Computed values

As measured, NaGeTaO5 (C2/c) has a volume of 12.84 Å³/atom (diffraction). Calculations on NaGeTaO5 (C2/c, No. 15) with DFT (PBE) yield a volume of 13 Å³/atom.
Calculations on Ca2La3Pb3 (P6_3/mcm, No. 193) with DFT (r2SCAN) yield a volume of 34 Å³/atom.
As measured, CePd2Al3 (P6/mmm) has a volume of 18.08 Å³/atom (diffraction). With DFT (r2SCAN), we obtain for CePd2Al3 (P6/mmm, No. 191) a volume of 18 Å³/atom.
Experimentally, TiN (Fm-3m) has a volume of 9.49 Å³/atom (diffraction). With DFT (PBE), we obtain for TiN (P6_3/mmc, No. 194) a volume of 10 Å³/atom.
Experiment gives Ba2GdNbO6 (I4/m) a volume of 15.33 Å³/atom (diffraction). Calculations on double perovskite Ba2GdNbO6 (I4/m, No. 87) with DFT (r2SCAN) yield a volume of 15 Å³/atom.
With DFT (r2SCAN), we obtain for LiSr2MnN4 (P2_1, No. 4) a volume of 14 Å³/atom.
With DFT (r2SCAN), we obtain for HgMnSnSe4 (P222, No. 16) a volume of 29 Å³/atom.
Calculations on antiperovskite Co3SnC (Pm-3m, No. 221) with DFT (r2SCAN) yield a volume of 11 Å³/atom.
Measurements on MgSiO3 (Pbca) find a volume of 10.39 Å³/atom (diffraction). With DFT (PBE), we obtain for high-temperature clinoenstatite (MgSiO3) a volume of 11 Å³/atom.
In the lab, YCl3 (C2/m) shows a volume of 31.05 Å³/atom (diffraction). Calculations on YCl3 (P63/mmc) with r2SCAN+rVV10 yield a volume of 32 Å³/atom.
Calculations on NiCrVO5 (C2/c) with r2SCAN+rVV10 yield a volume of 11 Å³/atom.
With r2SCANh, we obtain for Mg3ZnS4 (Pmn2_1, No. 31) a volume of 22 Å³/atom.